Calculated properties

PBEsol gives W₄Mo₃ (R3̄m, #166) a volume of 15.5 A^3/atom.
r²SCAN predicts that Zr₂PdAu₃ (P4mm, #99) has a volume of 18.3 A^3/atom.
r2SCAN+D3(BJ) gives ordered Zr₀.₅Ti₀.₅Te₂ (P2/m, #10) ((100) biaxial strain, ε = +2.4%) a volume of 29.8 A^3/atom.
PET-OMAD-S (machine-learned potential) predicts that OsRuRh8 (P2/m) (-3% biaxial strain in the (100) plane) has a volume of 12.9 A^3/atom.
PBEsol gives ordered LaGe₀.₂₅Si₀.₇₅ (Pmm2, #25) ((001) biaxial strain, ε = +0.75%) a volume of 25.3 A^3/atom.
r²SCAN predicts that BaLaTi₂N₅ (P4/mmm, #123) (under uniaxial strain of +1.5% in the [001] direction) has a volume of 14.4 A^3/atom.
MACE-MPA-0 (machine-learned potential) predicts that Pt₃Co₇ (Amm2, #38) has a volume of 12.5 A^3/atom.
PET-MAD-S 1.6 (machine-learned potential) predicts that InGeSb (Cm) has a volume of 25.0 A^3/atom.
PBEsol predicts that LaCuPb (P6₃mc, #186) ((101̄0) biaxial strain, ε = -0.75%) has a volume of 24.2 A^3/atom.
PBEsol gives ZnSiO₃ (Ibam, #72) (under uniaxial strain of +1% in the [001] direction) a volume of 14.0 A^3/atom. In the lab, unstrained ZnSiO3 (C2/c) shows a volume of 11.05 Å³/atom (diffraction).
SG4 gives Ba₂AlSnP (P2₁/m, #11) a volume of 33.4 A^3/atom.
r²SCAN gives Sc2InGaN4 (Ima2) (at 7.5 GPa) a volume of 13.4 A^3/atom.
r²SCAN gives CSi₇ (R3̄m, #166) a volume of 18.5 A^3/atom.
r²SCAN predicts that Nb₇Ni (R3̄m, #166) (under uniaxial strain of +1% in the [112̄0] direction) has a volume of 17.2 A^3/atom.
N12 predicts that Sr4InSi3 (Pmm2) has a volume of 28.1 A^3/atom.
BEEF-vdW predicts that WRu₈ (I4/mmm, #139) has a volume of 14.2 A^3/atom.
PET-OMat-S (machine-learned potential) predicts that Hf₂Ir₂Co₂ZnIn (P4̄m2, #115) has a volume of 15.6 A^3/atom.
MACE-MPA-0 (machine-learned potential) gives CoNi2Ga (P4/mmm) a volume of 11.5 A^3/atom.
SevenNet-0 (machine-learned potential) predicts that CuTl₅ (P4/mmm, #123) has a volume of 27.5 A^3/atom.
HSE06 gives cubic KOsO₃ a volume of 11.5 A^3/atom.
SevenNet-0 (machine-learned potential) predicts that MnRhNiZn (Pmmm, #47) has a volume of 13.2 A^3/atom.
r²SCAN gives YRu₃B₂ (P6/mmm, #191) a volume of 13.1 A^3/atom. As measured, it has a volume of 13.13 Å³/atom (diffraction).
MS2 gives TiTcPtAl (F-43m) a volume of 14.3 A^3/atom.
r²SCAN gives ZrNbSiGe (Pmmm, #47) a volume of 17.5 A^3/atom.